Calculated properties

When SeTeZn2 [#156] (at p = 0.5 GPa) is calculated with HSE06, the theoretical energy gap is 1.48 eV. Measurements on ZnSe0.5Te0.5 (alloy, F-43m) at ambient pressure find a band gap of 2.12 eV.

When CsLi2BiBr6 (cesium lithium bismuth bromide) [#148] (under biaxial strain of +1% in the (10-10) plane, other dimensions fixed) is calculated with HSE03, the theoretical energy gap is 4.02 eV.

When B2NRh2Sr [#139] (at p = 5 GPa) is calculated with HSEsol, the theoretical energy gap is 0.00 eV.

When FeB (iron monoboride) [#187] is calculated with PBEsol, the theoretical energy gap is 0.00 eV. In the lab, FeB (Pnma) shows a band gap of 0 eV (a metal, no gap).

We ran evGW0@r2SCAN on chalcopyrite cadmium germanium diarsenide [#122] (at p = 2 GPa) and found that its theoretical energy gap is 0.71 eV. Measurements on CdGeAs2 (I-42d) at ambient pressure find a band gap of 0.53 eV (0 K).

When BaMgAu2Sn intermetallic [#22] is calculated with SG4, the theoretical energy gap is 0.00 eV.

We ran DD-PBE0 on BeCd2S3SeZn [#6] and found that its theoretical energy gap is 2.52 eV.

When BaSe2 (barium diselenide) [#15] is calculated with HSE06, the theoretical energy gap is 1.67 eV.

We ran PBEsol on Br5ClGe2Sr [#8] and found that its theoretical energy gap is 2.45 eV.

When CsOsF6 (caesium hexafluoroosmate(V)) [#166] is calculated with HSE12, the theoretical energy gap is 4.41 eV.

We ran r2SCAN on MoZr2C3 (molybdenum zirconium carbide) [#156] and found that its theoretical energy gap is 0.00 eV.

When ScAu4 [I4/m] (+0.8% uniaxial strain along [110]) is calculated with HSE06, the theoretical energy gap is 0.00 eV.

We ran LDA on AsIPb2 [#166] and found that its theoretical energy gap is 0.00 eV.

We ran HSE06 on LaScCu2O2Te2 [P4mm] (on the lattice of YScCu2O2Te2) and found that its theoretical energy gap is 1.24 eV.

We ran PBEsol on Mg3SnTe4 (magnesium tin telluride) [#123] and found that its theoretical energy gap is 0.00 eV.

We ran LDA on Sr2AuN [R-3m] and found that its theoretical energy gap is 0.44 eV.

We ran mBJ on ZrVI6 (zirconium vanadium iodide) [#162] (at p = 8 GPa) (remark: not the ground state) and found that its theoretical energy gap is 0.00 eV.

When F6InNaSi [#149] is calculated with r2SCAN, the theoretical energy gap is 4.59 eV.

When CdMgSSe [#156] (at p = 3 GPa) is calculated with M06-SX, the theoretical energy gap is 2.44 eV.

When MgLa2SnO6 (magnesium lanthanum tin oxide) [#148] is calculated with DD-RSH-CAM, the theoretical energy gap is 7.23 eV.

When GeK2S3SeTh [#6] is calculated with PBEsol, the theoretical energy gap is 1.53 eV.

When Ba2Sb (barium antimonide) [#225] is calculated with HISS+SOC, the theoretical energy gap is 0.00 eV.

When HfNbSi (hafnium niobium silicide) [#46] is calculated with PBEsol, the theoretical energy gap is 0.00 eV.

We ran PBEsol on NiZn2 intermetallic [#164] and found that its theoretical energy gap is 0.00 eV.

We ran HSE06 on gamma′-AlPt3 ((001) biaxial strain, ε = -2.4%) and found that its theoretical energy gap is 0.00 eV.

We ran LDA on RbPbIrH6 [P3m1] and found that its theoretical energy gap is 1.87 eV.

We ran PBEsol+SOC on Mg2CdHgTe4 (magnesium cadmium mercury telluride) [#156] and found that its theoretical energy gap is 0.27 eV.

When Cs2KCl3 [P-3m1] (on the lattice of Cs2KBr3) is calculated with evGW@r2SCAN, the theoretical energy gap is 8.39 eV.

We ran r2SCAN+rVV10 on TiNbMoZn intermetallic [#99] and found that its theoretical energy gap is 0.00 eV.

When BaAu2ZnGa [I-4m2] is calculated with HSE06, the theoretical energy gap is 0.00 eV.

When Ba3S2Se4Sr3 [#5] is calculated with evGW0@r2SCAN, the theoretical energy gap is 3.53 eV.

When GaAl2N3 [I4/mmm] (-2.4% biaxial strain in the (001) plane, other dimensions held) is calculated with r2SCAN, the theoretical energy gap is 3.54 eV. In experiments on GaAl2N3 (alloy, P63mc), the band gap is 4.87 eV (film, optical transmittance and reflectance).